{"compound": "tetragonal AgO4I", "space_group": "I-42m", "system": "(110) surface plane, 11.1 Å thick film", "method": "HSE06@PBE", "calculated Eg (direct) [eV]": 2.486}
{"compound": "trigonal SiGe", "space_group": "P3m1", "system": "(11-20) surface plane, 7.9-Å-thick slab passivated with hydrogen", "method": "PBE", "calculated Eg (direct) [eV]": 1.220}
{"compound": "α-germanium selenide", "system": "two-dimensional (2D) nanosheet, 2 ML", "experiment": "GeSe (Pnma): smallest direct gap 1.52 eV (nanostructure, 4 layers, diffuse reflectance)", "method": "r2SCAN+rVV10", "calculated Eg (direct) [eV]": 1.482}
{"compound": "trigonal InAlAs2", "space_group": "P3m1", "method": "LDA", "calculated Eg (direct) [eV]": 0.545}
{"compound": "orthorhombic RuGeS", "space_group": "Pmn2_1", "method": "PBE0@PBE", "calculated Eg (direct) [eV]": 2.227}
{"compound": "Rh2O3", "space_group": "R-3c", "system": "(0001) surface, 6.9 Å film", "experiment": "bulk Rh2O3 (III, Pbca): band gap 1.2 eV", "method": "PBEsol", "calculated Eg (direct) [eV]": 0.325}
{"compound": "tetragonal Ba2HfO4", "space_group": "I4/mmm", "system": "(001) surface plane, 13.5 Å thick film", "method": "HSE06@PBE", "calculated Eg (direct) [eV]": 4.137}
{"compound": "gamma-yttrium disilicate", "system": "(010) surface plane, 10.8 Å thick film", "method": "rev-vdW-DF2", "calculated Eg (direct) [eV]": 4.076}
{"compound": "YScN2", "space_group": "C2/m", "system": "(010) surface, 8.3 Å film", "method": "PBEsol", "calculated Eg (direct) [eV]": 0.281}
{"compound": "rhombohedral cesium hexafluorobromate (CsBrF6)", "space_group": "R-3", "method": "PBE+D3", "calculated Eg (direct) [eV]": 4.052}
{"compound": "3R-MoS2", "space_group": "R3m", "method": "rev-vdW-DF2", "calculated Eg (direct) [eV]": 1.788}
{"compound": "tetragonal barium tetrafluorostannate (BaSnF4)", "space_group": "P4/nmm", "method": "HSE06@PBE", "calculated Eg (direct) [eV]": 4.443}
{"compound": "orthorhombic GaAl2PAs2", "space_group": "Imm2", "method": "PBE+SOC", "calculated Eg (direct) [eV]": 1.481}
{"compound": "monoclinic HfTiS4", "space_group": "P2/m", "system": "two-dimensional (2D) nanosheet, 2 ML", "method": "HSE06", "calculated Eg (direct) [eV]": 1.078}
{"compound": "hexagonal GaVC2", "space_group": "P6_3mc", "system": "(11-20) surface plane, 6.6 Å thick film", "method": "WC", "calculated Eg (direct) [eV]": 0.566}
{"compound": "tetragonal lithium gallate (LiGaO2)", "space_group": "P4/mmm", "experiment": "LiGaO2 (Pna21): band gap 5.6 eV (powder, optical band gap)", "method": "PBE", "calculated Eg (direct) [eV]": 0.910}
{"compound": "SnSb2Te4", "space_group": "R-3m", "system": "sheet, 1 layer", "method": "rev-vdW-DF2", "calculated Eg (direct) [eV]": 0.764}
{"compound": "MgCd2O3", "space_group": "P3m1", "system": "(11-20) surface, 3.5 Å film", "method": "HSE06", "calculated Eg (direct) [eV]": 3.116}
{"compound": "lonsdaleite germanium", "system": "(0001) surface plane, 16.5-Å-thick slab passivated with hydrogen", "method": "HSE03", "calculated Eg (direct) [eV]": 0.535}
{"compound": "antifluorite Rb2Se", "space_group": "Fm-3m", "system": "(110) surface, 17.2 Å film", "method": "r2SCAN+D3(BJ)-ATM", "calculated Eg (direct) [eV]": 2.091}
{"compound": "orthorhombic Ta2AsP", "space_group": "Imm2", "system": "(010) surface plane, 3.4 Å thick film", "method": "PBEsol", "remark": "doubtful: the gap is so narrow that the bands may be crossed or inverted", "calculated Eg (direct) [eV]": 0.054}
{"compound": "monoclinic WMoS2Te2", "space_group": "Cm", "system": "two-dimensional (2D) nanosheet, 1-layer slab", "method": "HSE06@PBE", "calculated Eg (direct) [eV]": 1.996}
{"compound": "Ge2Si", "space_group": "C2/m", "method": "GLLB-SC", "calculated Eg (direct) [eV]": 1.428}
{"compound": "monoclinic HfSSe", "space_group": "P2/m", "system": "two-dimensional (2D) nanosheet, 1-layer slab", "method": "PBE0@PBE", "calculated Eg (direct) [eV]": 2.192}
{"compound": "orthorhombic Al5P3As2", "space_group": "Imm2", "system": "(100) surface plane, 7.9 Å thick film", "method": "r2SCAN", "calculated Eg (direct) [eV]": 1.764}
{"compound": "alpha-cristobalite germanium dioxide", "system": "(100) surface plane, 5.0 Å thick film", "experiment": "bulk GeO2 (rutile, P42/mnm): band gap 4.68 eV (10 K, optical absorption)", "method": "PBEsol", "calculated Eg (direct) [eV]": 3.632}
{"compound": "Mg2SSe", "space_group": "R3m", "system": "(11-20) surface, 4.1 Å film", "method": "PBEsol+D3(BJ)", "calculated Eg (direct) [eV]": 2.998}
{"compound": "2H-gallium phosphide", "system": "(11-20) surface plane, 5.8 Å thick film", "experiment": "GaP (P63mc): band gap 2.19 eV (nanostructure, film, 10 K, photoluminescence excitation)", "method": "HSE06@PBE", "calculated Eg (direct) [eV]": 2.233}
{"compound": "rhombohedral CsNaF2", "space_group": "R-3m", "system": "(11-20) surface plane, 7.6 Å thick film", "method": "HSEsol", "calculated Eg (direct) [eV]": 6.285}
{"compound": "monoclinic Bi3SbTe6", "space_group": "Cm", "method": "HSE06", "calculated Eg (direct) [eV]": 0.437}
{"compound": "tetragonal Pb3SSeTe", "space_group": "I4mm", "system": "(100) surface plane, 8.7 Å thick film", "method": "PBEsol", "calculated Eg (direct) [eV]": 0.829}
{"compound": "B20 RuGe", "space_group": "P2_13", "experiment": "band gap 0.15 eV (B20 cubic, ceramic, electrical resistivity)", "method": "rSCAN", "calculated Eg (direct) [eV]": 0.282}